Task: estimate the SevenNet-0 (machine-learned potential) result for cubic MnVFeSi in No. 216 (periodic 1/1 multilayer) (remark: not the ground state).
Answer: shear modulus (VRH average) 23.23 GPa, E_Hill 66.54 GPa, single-crystal elastic constant C11 168.4 GPa, single-crystal elastic constant C12 160.3 GPa, single-crystal elastic constant C44 59.48 GPa and maximum zone-centre phonon frequency ω_max of the modelled cell 305.9 cm⁻¹

Q: What does BLYP+U+SOC give for hexagonal AmI₃ (americium triiodide) in No. 176?
A: The magnetization M is 1.37 μB/atom.

Task: estimate the DFT-PBEsol result for half-Heusler YbPdSb.
Answer: heat of formation -0.91 eV atom⁻¹

Q: What does DFT-PBEsol give for orthorhombic Zr₂CN in No. 59 (periodic 2/2 multilayer)?
A: The θ_D^el is 724.3 K.

Task: estimate the MACE-MPA-0 (machine-learned potential) result for ZrGeO4 in Cmmm.
Answer: atomic volume 11.5 A^3/atom
As measured, ZrGeO4 (I41/a) has a volume of 10.41 Å³/atom (diffraction).

Q: What does DFT-PBEsol give for ZrTiTe2 in P-6m2 (3 + 3 superlattice)?
A: The atomic volume is 21.9 A^3/atom.

Q: What does DFT-r2SCAN give for hexagonal CdTe (cadmium telluride) in No. 194?
A: The D_calc is 7.000 g cm⁻³, the average nearest-neighbor distance ⟨d_NN⟩ is 3.053 Å, the lattice constant a is 4.309 Å, the unit-cell edge length c is 7.082 Å and the mean bond length at the Cd site for 6-fold coordination is 3.053 Å.
When CdTe (cubic, F-43m) is measured, the density is 5.86 g/cm³.

Task: estimate the WC result for tetragonal MgCdY₆Al₄ in No. 123 (periodic 1/1 multilayer).
Answer: calculated energy band gap 0.00 eV

Q: What does TM give for tetragonal MnCoNi₂ in No. 123?
A: The density of states within about 0.4 eV of the Fermi energy is 1.161 states/eV per atom, the degree of spin polarisation around E_F is 15.69 % and the largest atomic spin magnetic moment is 2.903 Bohr magnetons.

Q: What does DFT-r2SCAN give for trigonal PdNiIn₂Bi in No. 156?
A: The lattice constant a is 4.486 Å, the unit-cell edge length c is 5.929 Å, the D_calc is 9.701 g cm⁻³, the average nearest-neighbor distance ⟨d_NN⟩ is 2.770 Å and the mean bond length at the Ni site for 11-fold coordination is 2.923 Å.

Task: estimate the PET-OMAD-S (machine-learned potential) result for orthorhombic PdAg₄ in No. 71.
Answer: heat of formation -0.03 eV atom⁻¹

Q: What does DFT (LDA) give for orthorhombic CoNiFeCu in No. 31 (periodic 2/2 multilayer)?
A: The magnetization M is 1.15 μB/atom.

Q: What does TASK give for MoIrCo2 in Amm2 (remark: doubtful)?
A: The magnetization M is 0.49 μB/atom.

Task: estimate the vdW-DF2 result for tetragonal Cs₂PtH₂ in No. 139.
Answer: calculated energy band gap 1.27 eV

Task: estimate the PBEsol+SOC result for rhombohedral V₃Mo₃Sn₂ in No. 155 (periodic 1/1 multilayer).
Answer: density of states within about 0.4 eV of the Fermi energy 0.599 states/eV per atom

Q: What does MACE-MPA-0 (machine-learned potential) give for monoclinic HfZrAl₃ in No. 9 (periodic 2/2 multilayer)?
A: The bulk modulus B_0 is 120 GPa.

Task: estimate the N12 result for orthorhombic Cu₂GeSSe₂ in No. 36.
Answer: 50th-percentile optical transition energy 2.822 eV

Q: What does PET-MAD-S 1.6 (machine-learned potential) give for rhombohedral MgCdGe₂P₄ in No. 160 (periodic 1/1 multilayer)?
A: The single-crystal elastic constant C44 is 25.48 GPa, the ν (Hill average) is 0.322, the polycrystalline P-wave velocity is 5.014 km s⁻¹, the transverse wave speed c_T in a polycrystalline solid is 2.571 km s⁻¹ and the θ_D^el is 302.0 K.

Q: What does SevenNet-l3i5 (machine-learned potential) give for orthorhombic Ta₅Mn in No. 65?
A: The heat of formation is 0.01 eV atom⁻¹.

Task: estimate the DFT-PBEsol result for tetragonal Ti₄IrCu in No. 123.
Answer: density of states within about 0.4 eV of the Fermi energy 0.703 states/eV per atom

Task: estimate the MS0 result for tetragonal MnCu₂Ag₂ZnAl₂ in No. 123 (periodic 2/2 multilayer).
Answer: magnetization M 0.49 μB/atom

Q: What does LAK give for tetragonal SrPt₂SnSi in No. 129?
A: The calculated energy band gap is 0.00 eV.

Q: What does DFT-r2SCAN give for monoclinic MgMnMo₂O₈ in No. 3 (periodic 1/1 multilayer)?
A: The atomic volume is 11.0 A^3/atom.

Q: What does WC give for tetragonal SiGeS₄ in No. 82 (periodic 1/1 multilayer)?
A: The bulk modulus B_0 is 23 GPa.

Task: estimate the rVV10 result for trigonal NbSeS in No. 156 (periodic 3/3 multilayer).
Answer: atomic volume 21.3 A^3/atom

Task: estimate the PBEsol+DMFT result for tetragonal Mn₂FeAl in No. 123.
Answer: calculated energy band gap 0.00 eV

Q: What does MN15-L give for CdHgTe2 in P3m1 (1 + 1 superlattice)?
A: The calculated energy band gap is 0.16 eV.

Q: What does DFT-PBEsol give for SmAgPb in P63mc?
A: The magnetization M is 1.91 μB/atom.

Q: What does DFT-PBEsol give for cubic FeCo₂Al in No. 225?
A: The density of states within about 0.4 eV of the Fermi energy is 0.480 states/eV per atom, the degree of spin polarisation around E_F is -10.49 % and the largest atomic spin magnetic moment is 2.683 Bohr magnetons.
As measured, CoFe0.5Al0.5 (Pm-3m) has an ordered moment of 2.68 μB (film, 10 nm, for Fe, 300 K, XMCD sum rules).

Q: What does CAM-B3LYP give for Li2LaBiSe4 in P2/m?
A: The calculated energy band gap is 4.39 eV.

Q: What does DFT-PBEsol give for monoclinic CsRb₃Pt₂Bi₂Sb₂ in No. 8 (periodic 2/2 multilayer) (remark: doubtful: it relaxed to a cell whose proportions differ from the given one's by over 8%)?
A: The calculated energy band gap is 0.19 eV.

Q: What does rev-vdW-DF2 give for BaCuAs in P63/mmc (remark: doubtful: it includes the strain energy of another functional's geometry)?
A: The heat of formation is -0.81 eV atom⁻¹.